compound	symmetry	case	method	remark	result	expt.
amorphous indium gallium zinc oxide with an atomic ratio of In:Ga:Zn = 3:1:1	-	O atom (bonded to 2 In and 2 Ga; 3.99 Å from the defect) at interstitial H (charge -1; as H on metal; nearest metals In at 2.0 Å, In at 2.0 Å, In at 2.8 Å, In at 2.9 Å and In at 3.0 Å)	LAK on r²SCAN geometries	such values missed their lab check; a learned potential made the glass; usually not the lowest form at this charge; includes a lasting rearrangement of the glass	C_Q(¹⁷O) 2.35 MHz	-
substitutional Cl at a site 5.2 Å below the Mo(111) surface	-	-	RPBE on rescaled rev-vdW-DF2 geometries	the same calculation in rev-vdW-DF2 missed its lab check on pure metals	substitution energy of Cl for Mo (Cl referenced to gas-phase HCl minus ½ H$_2$, Mo to solid Mo) 4.61 eV	-
P2O5-SiO2 glass with an atomic ratio Si:P of 8:1 (model composition Si$_{32}$P$_4$O$_{74}$)	-	reaction Si-O + HBr → Si-Br + H-O of one molecule with one Si-O bond, for one representative 1.61 Å Si–O bond, attacked Si coordinated by 4 O, leaving O by 2 Si, Si–O–Si angle 162°	r²SCAN+rVV10	not checked against measurements; the glass is a bond-switching model	energy of the pre-reaction complex relative to the gas-phase molecule and the bare glass -0.37 eV	-
iridium	-	Cu$_{Ir}$	RPBE	the same calculation in PBEsol missed its lab check	isotropic elastic dipole (positive for lattice expansion) -3.4 eV	-
the gas-phase reaction Hf(NEt2)(OMe)3 → HfH(OMe)3 + EtN=CHMe	-	-	transition-state theory on r²SCAN-D4//PBE0-D3(BJ)	not checked against measurements; the saddle lies below the separated products	log10(k∞/s⁻¹) at 200 °C -4.5; log10(k∞/s⁻¹) at 300 °C -1.5; log10(k∞/s⁻¹) at 400 °C 0.7	-
gas-phase dissociation Ru(EtCp)Et → Ru(EtCp) + C2H5	-	-	PBE0-D3(BJ)//ωB97X-D3(BJ)	not checked against measurements	bond strength (BDE, 0 K) 3.09 eV	-
a Ga vacancy near the interface of Al2O3 on GaN(0001)	-	1.6 Å into the GaN from interface 2, the N face, (000-1), of GaN against Al2O3, at a site bonded to 4 N	r2SCAN	one site in one model; not converged with the cell's size; the same calculation in HSE06 missed its lab check	defect transition level (-2/-3) above E$_V$ of GaN 2.08 eV	-
silicon	-	(Au$_{Si}$ + N$_{Si}$) complex, charge -1, spin 1/2, about Cs symmetry, nucleus: N with 3 Si at 1.84 Å, part of the defect, 3.07 Å from the atom with the most spin	PBEsol on HSE06 geometries	-	isotropic part of the nitrogen-14 hyperfine tensor 0.28 MHz; ¹⁴N anisotropic hyperfine constant b (A∥ = a + 2b) 0.36 MHz; ¹⁴N quadrupole coupling constant e²qQ/h -2.84 MHz; atomic spin population (Voronoi partitioning) 0.008 electrons	-
beta-silicon nitride	-	Se$_{N}$, N site with Si coordination number 3 and average bond distance 1.74 Å, supercell moment 0 μB for charge -1, 1 μB for charge -2, metastable atomic arrangement for charge -1	HSE06	it has rearranged away from the named sites; one charge is never the lowest (negative U); from an extrapolated curve; such barriers missed their lab check, and real ones can be far lower	electron capture barrier E$_b$ (classical, CCD, initial charge state q = -1) 0.03 eV	-
bare (0001) face of ruthenium	-	reaction HfCp(OMe)3 → C8H13HfO3* + H* (by C-H scission; HfCp(OMe)3 = (cyclopentadienyl)trimethoxohafnium), 1.01 nm² supercell	r²SCAN+rVV10	this method missed its lab check on barriers; crowded by its periodic images	reaction barrier from the adsorbed state 0.53 eV; ΔE‡ relative to the separated reactants -2.48 eV	-
a-InGaZnO$_4$ at a low density of 4.75 g/cm³	-	In atom (with a share of the trapped electrons; neighbours O at 2.04, 2.10 and 2.10 Å; nearest metal Zn at 2.79 Å; 1.73 Å from the defect) at an O vacancy (charge 0; the missing O was bonded to 2 In and 1 Ga; nearest metals In at 1.7 Å, Ga at 1.7 Å, In at 1.8 Å, Zn at 3.4 Å and In at 3.8 Å)	r2SCAN	such values missed their lab check, which had only other elements; a learned potential made the glass	¹¹⁵In quadrupole coupling C_Q (eQV_zz/h) 229 MHz; η$_Q$ 0.35	-
Fe_5 cluster on monolayer WSe$_2$	-	no reaction with the surface	r²SCAN+rVV10	this method missed its lab check	energy of the heaped or upright form less the flat-lying form -1.00 eV	-
N/CoSi$_2$(111) adlayer system with atomic N on the Si termination	-	surface cell area 1.12 nm²	rev-vdW-DF2	the surface itself rearranges; may be far too high, as forms that rebuild the surface were set aside	φ (coverage 13.5 nm⁻²) 4.92 eV; adsorbate Bader charge, averaged over the adlayer, at 13.5 adsorbates/nm² -2.03 e	-
amorphous In-Ga-Zn oxide (In:Ga:Zn = 1:3:6)	-	Zn atom (neighbours O at 1.93, 1.95 and 2.09 Å; nearest metal Ga at 2.68 Å; 4.52 Å from the defect) at an O vacancy holding one H (charge 0; as H on metal; the missing O was bonded to 1 Ga and 3 Zn; nearest metals Ga at 1.8 Å, Zn at 2.0 Å, Zn at 2.0 Å, Zn at 2.6 Å and In at 3.3 Å)	LAK on r²SCAN geometries	not checked against measurements; a learned potential made the glass; the isotropic part lacks core polarization; this form is never the stable one in HSE06	zinc-67 isotropic hyperfine constant 35.8 MHz; smallest-magnitude ⁶⁷Zn A-tensor principal component 22.7 MHz; intermediate-magnitude ⁶⁷Zn A-tensor principal component 33.1 MHz; principal ⁶⁷Zn hyperfine coupling constant of largest magnitude 51.4 MHz	-
elementary step *SiH$_2$OC(CH$_3$)(CHC(CH$_3$)(O)) → *acac + *SiH$_2$ over NiSi$_2$(111) (Si-terminated)	-	acac: acetylacetonate	harmonic transition-state theory on rev-vdW-DF2	this method missed its lab check on barriers	log₁₀ of the forward rate constant k$_f$ (s⁻¹) at 200 °C 3.0; log₁₀ of the forward rate constant k$_f$ (s⁻¹) at 300 °C 5.1; log₁₀ of the forward rate constant k$_f$ (s⁻¹) at 400 °C 6.5; log10 of the reverse rate constant in s⁻¹ at 300 °C, per site at unit coverages 8.4	-
unsupported (111) nanosheet comprising 8 cationic layers of orthorhombic Pca21-HfO$_2$	-	polarization along c, 1 F⁻ adsorbed on the positive surface and 1 O replaced by F on the negative surface per 45 Å² cell	r²SCAN+rVV10	not checked against measurements	interlayer spacing between cation layers 7 and 8 (numbered from the positively polarized surface) 2.927 Å	-
AlN(10-10), with one NH2 on each top Al and one H on each top N	-	band of the N-H stretch of weakly hydrogen-bonded NH bonded to Al and Si (one mode per cell) at the reacting site after the step N-H* + SiMe3(NMe2) → N-SiMe3* + HNMe2, 0.9 nm² cell	PBEsol	the product may have lower forms	wave number (harmonic) 3254 cm^-1	-
the reactant complex of the gas-phase reaction Si(CH3)3(OCH3) + Si(OH)(CH3)(OSiH3)2 → Si(CH3)(OSiH3)2(OSi(CH3)3) + CH3OH	-	singlet; second reactant: a molecular model of a silanol beside a methyl; surface modeled: a low-k organosilicate	ωB97M-V//ωB97X-D3(BJ)	not checked against measurements	enthalpy change from the free reactants at 298 K -40.1 kJ/mol	-
C49 TiSi2	Cmcm	-	r2SCAN	-	a-axis length 3.527 Å; lattice constant b 13.5142 Å; cell length c 3.565 Å	TiSi2 (Cmcm): a = 3.55, b = 13.49, c = 3.55 Å (film, X-ray diffraction, on the paper's own axes)
aqueous complexation of [Cu(H$_2$O)$_4$]⁺ by SO$_3$²⁻ yielding [Cu(SO$_3$)(H$_2$O)]⁻ + 3 H$_2$O	-	ligand, in any protonation state: sulfite	DLPNO-CCSD(T)/CBS//B3LYP-D4 plus ωB97M-V/SMD solvation with no outer waters	the same calculation in ωB97M-V/SMD missed its lab check; the method's mean absolute error on like measurements is 9.5 log units	log10 K$_{assoc}$ at T = 25 °C 19.9	-
adsorbate-free W (110) facet	-	surface W atom (bonded to H and 10 W, and to Si of the adsorbate; 0.1 Å above the adsorbate-free surface's top heavy atom; one of 4 alike) beside reacted Si2H6 (split into 2 × SiH3 (on W)), areal coverage of 0.88 per square nanometer	RPBE ΔSCF on r²SCAN+rVV10 geometries	its lab check passed, but had no case like this; other products may be lower	E$_B$(W 4f7/2) (E$_F$ = 0, calibrated to one experimental line) 31.10 eV; W 4f7/2 binding energy shift relative to the substrate peak -0.29 eV	-
[Mn(H$_2$PO$_4$)(H$_2$O)$_5$]⁺(aq) = [Mn(HPO$_4$)(H$_2$O)$_5$](aq) + H⁺(aq)	-	ligand, in any protonation state: phosphate	ωB97M-V/SMD//B3LYP-D4 with no outer waters and a literature proton hydration energy	this method missed its lab check; the method's mean absolute error on like measurements is 4.1 log units	−log₁₀ K$_a$ (T = 25 °C) 4.6; standard Gibbs free energy of reaction at 25 °C 26.3 kJ/mol	-
shorted MIM structure with iridium-terminated IrAl(001) plates and a (001)-oriented P4mm BaTiO$_3$ insulator	-	BaO-terminated film of 17 cation planes, IrAl electrodes (CsCl structure) coherently strained to the film, sharp interfaces, monodomain	r²SCAN+rVV10	not checked against measurements; the electrode is strained by up to 6.2%; carriers spilled into the film in r2SCAN+rVV10, so barriers and fields reflect a pinned band edge, not the interface	electric field in the film perpendicular to the interfaces (positive in the polarisation direction) 3.0 MV/cm	-
H atom adsorbed on Rh(111) at a H precoverage of 6.0 nm⁻²	-	surface cell area 1.01 nm²	rev-vdW-DF2	this method missed its lab check on clean surfaces	formation energy referenced to gas-phase H$_2$ -0.48 eV; change in adsorbate binding energy from the clean surface (positive = weakened, negative = strengthened) 0.04 eV	-